Calculated properties

With DFT-HSE06, we obtain for As_{P} in Cu₄Ca₂Si₃P (P4mm, tetragonal) (1-in-4 replacement) a substitution energy of 0.18 eV.
With DFT-PBEsol, we obtain for Eu_{Ca} in BiPd₆Ca (P4/mmm, tetragonal) (1-in-4 replacement) a lattice constant a of 4.069 Å, a lattice constant c of 8.097 Å, a mean distance from the doped site to its 12 nearest neighbours of 2.897 Å and a change in volume per atom of 0.519 %.
Calculations on Zn₃Ir₂NiLa₃ (P6̄2m, hexagonal) with DFT-PBEsol yield a formation energy of -0.52 eV/atom.
With DFT (LDA), we obtain for NaLi2AgI4 (Aem2) a volume of 32.9 Å³/atom.
Calculations on Ge substituting for As in ErPdAsP (P4/nmm) (25% Ge) with v2-sregTM yield a density of states within about 0.4 eV of the Fermi level of 1.009 states/eV per atom, a spin polarisation near the Fermi level of -37.78 %, a net spin moment of the cell of 10.54 μB and a largest spin moment on one atom of 2.809 μB.
With DFT-HSE06, we obtain for the (11-20) surface of NiSnSb2 (P3m1) (4.1 Å film) a computed band gap of 0.00 eV.
Calculations on 2H-WTe2 (P63/mmc) with HISS yield a computed widest gap near the Fermi level of 1.268 eV and a computed gap between filled and empty levels of 1.268 eV. Measurements on WTe2 (1T' monolayer, Pmn21) find a band gap of 0.06 eV (monolayer, film, ARPES).
Calculations on V_{Cu}[0] (next to 12 Cu) in Cu₃Ag (P4/mmm, tetragonal) (supercell of 32 atoms) with optB86b-vdW yield a density of states within about 0.4 eV of the Fermi level of 0.291 states/eV per atom.
With r²SCAN+SOC, we obtain for Pd₄LaCaGe₂(112̄0) (P6̄m2, hexagonal) (t_film = 10.9 Å) (remark: doubtful: it includes the strain energy of another functional's geometry) a surface energy of 1.12 J/m2.
Calculations on La₄NS₃Cl₃ (P6₃mc, hexagonal) with B3PW91 yield a computed widest gap near the Fermi level of 4.449 eV and a computed gap between filled and empty levels of 4.449 eV.
Calculations on V_{Sn}[0] (next to 2 Si and 2 Sn) in Sn₄GeSi₃ (P1, triclinic) (supercell of 32 atoms) with DFT-PBEsol yield a density of states within about 0.4 eV of the Fermi level of 0.212 states/eV per atom.
Calculations on BiSn₂Au₃(100) (P2₁/m, monoclinic) (t_film = 14.4 Å) with TM (remark: doubtful) yield a density of states within about 0.2 eV of the Fermi level of 0.442 states/eV per atom.